DFT results

With DFT (PBEsol), we obtain for CsKGe2Cl6 in P4/mmm (at 6 GPa) a lattice constant a of 4.930 Å, a lattice constant c of 9.867 Å, a density of 3.669 g/cm³, a mean distance to the nearest neighbour of 2.660 Å, a shortest distance from Ge to its first shell of neighbours of 2.445 Å and a longest distance from Ge to its first shell of neighbours of 2.489 Å.
Calculations on orthorhombic TiNbSi2 in Immm, No. 71 (uniaxial [010] strain of -3.6%) with PET-MAD-S 1.6 (machine-learned potential) yield a lowest optical phonon at the zone centre (negative if imaginary) of 71.76 cm⁻¹.
Calculations on an isolated sheet of Sb2SeTe2 (ε_biax = +0.75% in plane) with HSE06@PBE yield a calculated band gap of 1.1 eV.
Calculations on orthorhombic Hf2Au3Ga3 in Amm2, No. 38 with RPBE yield a calculated band gap of 0.0 eV.
Calculations on monoclinic Hf5ZrCN5 in Cm, No. 8 (uniaxial [001] strain of -0.8%) with DFT (r2SCAN) yield a calculated band gap of 0.0 eV.
With DFT (PBE), we obtain for orthorhombic Ti2N2O in Cmc2_1, No. 36 a static permittivity of 12.
With DFT (PBE), we obtain for K2NaMnF6 in I4/mmm (+2.4% biaxial strain in the (001) plane) a net moment of 0.4 μB per atom.
With DFT (r2SCAN), we obtain for tetragonal CdZnS2 in P-4m2, No. 115 (at the lattice parameters of CdZnSe2) a hole mass (harmonic mean over directions) of 0.361 m_e.
Calculations on cubic double perovskite Ba2AgO6I with PBE+D3(BJ) yield a volume of 15 Å³ per atom.
With DFT (PBE), we obtain for monoclinic ZrO2 in P2_1/c, No. 14 (-1% (001) biaxial strain) a mean electron mass of 1.39 electron masses.
With DFT (PBEsol), we obtain for monoclinic SnSi3C2Ge2 in Cm, No. 8 (ε = +2% along [001], all other strain components zero) a mean distance to the nearest neighbour of 2.080 Å, a shortest distance from C to its first shell of neighbours of 1.885 Å and a longest distance from C to its first shell of neighbours of 2.235 Å.
Calculations on TaWS4 in P-6m2 (+2% biaxial strain in the (0001) plane, other dimensions held) with DFT (r2SCAN) yield a density of states within about 0.2 eV of the Fermi level of 0.397 states/eV per atom.
In experiments on Co0.75Se (alloy, γ), the formation enthalpy is -71.4 kJ/mol, or -0.423 eV/atom (873 K result recalculated to 298 K with estimated heat capacity, isopiestic vapour pressure). Calculations on Cr3S4-type Co3Se4 with MACE-MPA-0 (machine-learned potential) yield an energy of formation of -0.3 eV per atom.
Experimentally, unstrained Cd2Ta2O7 (Fd-3m) has a band gap of 3.35 eV. With DFT (PBEsol), we obtain for Cd2Ta2O7 in Fd-3m (+4.5% biaxial strain in the (110) plane) a calculated band gap of 1.6 eV.
With PET-MAD-S 1.6 (machine-learned potential), we obtain for tetragonal LiPbN in P4_2/mmc, No. 131 (under 3 GPa pressure) (remark: without LO-TO splitting) a top optical phonon of 791 cm⁻¹.
With DFT (PBE), we obtain for monoclinic YGaAl4N6 in Cm, No. 8 (+1% (001) biaxial strain) an energy relative to the unstrained cell of 2.360 meV/atom and a mean in-plane stress, positive in tension of 3.192 GPa.
In experiments on SrS (Fm-3m), the volume is 27.26 Å³/atom (diffraction). With DFT-LDA, we obtain for rock-salt SrS in Fm-3m a volume of 26 Å³ per atom.
Calculations on orthorhombic MnZnTiO4 in Imma, No. 74 (uniaxial [001] strain of +1.5%) with rigid-ion Morse (force field) yield an energy relative to the unstrained cell of 1.091 meV/atom and a uniaxial stress, positive in tension of 2.089 GPa.
With PW91, we obtain for rhombohedral Ga5P3As2 in R3m, No. 160 (+2.4% (0001) biaxial strain, out-of-plane dimension fixed) a hole mass (harmonic mean over directions) of 0.101 m_e.
Calculations on orthorhombic Fe2PtPd3Ni2 in Amm2, No. 38 with vdW-DF2 yield a volume of 15 Å³ per atom.
With WC, we obtain for orthorhombic ZrTi3Si2Ge2 in Pmm2, No. 25 a density of states within about 0.2 eV of the Fermi level of 0.510 states/eV per atom.
Calculations on monoclinic InGaAl5As7 in Cm, No. 8 (uniaxial [010] strain of +1%) with PET-OMat-S (machine-learned potential) yield an energy relative to the unstrained cell of 0.687 meV/atom and a uniaxial stress, positive in tension of 0.921 GPa.
With DFT (PBE), we obtain for orthorhombic Li8SiGeO8 in Amm2, No. 38 (uniaxial [010] strain of +0.5%) a lattice constant a of 6.016 Å, a lattice constant b of 7.774 Å, a lattice constant c of 7.365 Å, a density of 2.741 g/cm³, a mean distance to the nearest neighbour of 1.824 Å and a shortest distance from Ge to its first shell of neighbours of 1.782 Å.
With PBE+D3(BJ), we obtain for monoclinic Ge5SiP6 in Cm, No. 8 a lattice constant a of 14.47 Å, a lattice constant b of 3.657 Å, a lattice constant c of 8.979 Å, a density of 4.072 g/cm³, a mean distance to the nearest neighbour of 2.344 Å and a β of the conventional cell of 97.87 °.